First-principles data

r2SCAN meta-GGA predicts that monoclinic Mg3Rh2Zn4 [C2/m] has an elastic constant C46 of 1.8 GPa.
r2SCAN meta-GGA gives hexagonal ScZnGa [P6_3/mmc] a free-carrier plasma frequency of 4.27 eV, an rms electron group velocity at E_F of 4.25 ×10⁵ m/s, a bulk resistivity × electron mean free path of 13.4 ×10⁻¹⁶ Ω m², an ω_p,min of 3.81 eV, a plasma frequency along the direction where it is highest of 4.49 eV and a product of resistivity and electron mean free path along the most favourable axis of 12.8 ×10⁻¹⁶ Ω m².
r2SCAN meta-GGA gives orthorhombic ZnPuO4 [Pnc2] a Pu local moment of 1.88 μ_B.
r2SCAN meta-GGA gives triclinic Y12Si5S28 [P1] a hole effective mass m_h* at 2° from [100] of 1.6 m0 and a hole effective mass m_h* at 4° to the [01−1] axis of 41 m0.
r2SCAN meta-GGA predicts that orthorhombic ScCu5Ga7 [Imm2] has a hyperbolic window width of 0.00 eV and a mean interband ε″ (800–2500 nm) of 44.
r2SCAN+rVV10 gives monoclinic Li2Ba3I8 [C2/m] a Ba 5p electron count per atom (filled states) of 6.0, a band center ε_5p − E_VBM of occupied Ba states of -12.36 eV, an I 5p electron count per atom (filled states) of 5.7 and a band center ε_5p − E_VBM of occupied I states of -1.23 eV.
r2SCAN meta-GGA gives rhombohedral Ni3Ga2Al2 [R-3m] an abs. cross section per particle volume (small sphere in water, 400–700 nm) of 22 μm²/μm³ and an abs. cross section per particle volume (small sphere in water, 700–1350 nm) of 5.5 μm²/μm³.
r2SCAN meta-GGA gives Y4RhPd3 [Pmm2] an average atomic basin volume of yttrium from Bader analysis of 16.0 Å^3, an average atomic basin volume of rhodium from Bader analysis of 28.2 Å^3 and an average atomic basin volume of palladium from Bader analysis of 27.8 Å^3.
r2SCAN meta-GGA predicts that tetragonal Ta4Ru5Sn [P4/mmm] has a total spin moment (SOC included) of 2.35 μB per formula unit.
r2SCAN meta-GGA gives trigonal Sr3ScSn2O9 [P-3m1] a free-carrier plasma frequency of 1.51 eV, an rms electron group velocity at E_F of 1.95 ×10⁵ m/s, a bulk resistivity × electron mean free path of 45.8 ×10⁻¹⁶ Ω m², an ω_p,min of 1.43 eV, a plasma frequency along the direction where it is highest of 1.54 eV and a product of resistivity and electron mean free path along the most favourable axis of 44.3 ×10⁻¹⁶ Ω m².
r2SCAN meta-GGA predicts that apatite-type Sr5V3O12Br has an in-plane (ab) electron effective mass of 21 m0 and an electron effective mass along c of 8.0 m0.
r2SCAN meta-GGA predicts that monoclinic Ba3Th2PuN6 [C2/m] has a magnetization M of 0.33 μB per atom.
r2SCAN+rVV10 gives monoclinic Tl3Sc2VSe6 [C2/m] a worst-axis ρ_0λ of 525 ×10⁻¹⁶ Ω m² and a degree of transport spin polarisation of -9 %.
r2SCAN meta-GGA gives tetragonal Pd5PbP [P4/mmm] an ε_2 at 0.5 eV excluding the intraband (Drude) term of 23, an ε_2 at 0.75 eV excluding the intraband (Drude) term of 28, an ε_2 at 1 eV excluding the intraband (Drude) term of 29, an ε_2 at 1.25 eV excluding the intraband (Drude) term of 35, an ε_2 at 1.5 eV excluding the intraband (Drude) term of 30 and an ε_2 at 2 eV excluding the intraband (Drude) term of 26.
r2SCAN+U gives trigonal Ac3CuMn2O9 [P-3m1] an E_form of -2.83 eV/atom.
r2SCAN meta-GGA predicts that tetragonal TiRuGa [I4mm] has a Ti–Ru nearest-neighbor distance of 2.63 Å and a Ru–Ga nearest-neighbor distance of 2.66 Å.
r2SCAN meta-GGA predicts that Ca6PtO8 [Fm-3m] has an elastic constant C11 of 225 GPa, an elastic constant C12 of 57.5 GPa and an elastic constant C44 of 58.4 GPa.
r2SCAN meta-GGA predicts that AlB2-type uranium disilicide has an ε_2 at 0.5 eV excluding the intraband (Drude) term of 83, an ε_2 at 0.75 eV excluding the intraband (Drude) term of 61, an ε_2 at 1 eV excluding the intraband (Drude) term of 50, an ε_2 at 1.25 eV excluding the intraband (Drude) term of 37, an ε_2 at 1.5 eV excluding the intraband (Drude) term of 31 and an ε_2 at 2 eV excluding the intraband (Drude) term of 22.
r2SCAN meta-GGA gives NiCu2Au [I-4m2] a real part of the dielectric function at 633 nm of -7.7 and an imaginary part of the dielectric function at 633 nm of 21.
r2SCAN meta-GGA predicts that trigonal BaGeWO6 [P-31c] has an E_form of -2.44 eV/atom.
r2SCAN+rVV10 gives tetragonal NaInGeTe4 [I-4] an in-plane (ab) electron effective mass of 0.42 m0 and an electron effective mass along c of 0.37 m0.
r2SCAN+U predicts that GdBi3Cr4O12 [Pm] has a calculated energy band gap of 2.60 eV.
GW (G0W0@r2SCAN) predicts that defect chalcopyrite HgIn2Te4 has a calculated E_g (direct) of 1.45 eV, a QP renormalization factor Z_VBM of 0.76, a Z(CBM) of 0.78, a calculated E_g (with SOC) of 1.18 eV and a calculated minimum direct band gap with spin-orbit coupling of 1.18 eV. As measured, it has a band gap of 0.86 eV and a band gap of 0.86 eV (defect chalcopyrite (uncertain), 298 K).
r2SCAN+rVV10 gives CH4FMgNa3O7P2 [P21/m] an effective mass of electrons along the crystallographic b axis of 0.48 m0, a m_n* at 9° to the bc-plane normal of 0.56 m0 and an electron effective mass at 9° from the c axis of 0.57 m0.
r2SCAN+U shifted to the HSE06 gap predicts that trigonal NaCe2Br6 [P-31m] has an ordinary refractive index at 589 nm of 1.92 and a refractive index for 589 nm light polarised parallel to the c-axis of 1.85.
r2SCAN meta-GGA gives BiPdF6 [Fm-3m] a wavelength of the reflectance dip of 720 nm and a minimum reflectance of the dip of 1 %.
HSE06 hybrid DFT predicts that tetragonal CuMg2InS4 [I-42m] has a calculated E_g (direct) of 2.41 eV and a calculated E_g (with SOC) of 2.38 eV.
r2SCAN+rVV10 gives tetragonal Rb4Mg3Br10 [I4/mmm] an average electron effective mass of 0.46 m0.
r2SCAN meta-GGA predicts that orthorhombic CaMgPd [Pnma] has an ε_2 at 3 eV excluding the intraband (Drude) term of 5.9 and an ε_2 at 5 eV excluding the intraband (Drude) term of 2.6.
r2SCAN+rVV10 gives zinc-blende silver monoiodide an avg. Bader charge (Ag) of 0.33 e and an avg. Bader charge (I) of -0.33 e.
r2SCAN meta-GGA predicts that tetragonal Ti2RhSn [P4/mmm] has an E_form of -0.54 eV/atom.
r2SCAN+rVV10 shifted to the HSE06 gap gives orthorhombic CsPOS2 [Immm] a n_a(589 nm) of 2.01, a refractive index for 589 nm light polarised parallel to the b-axis of 1.81 and a refractive index for 589 nm light polarised parallel to the c-axis of 1.69.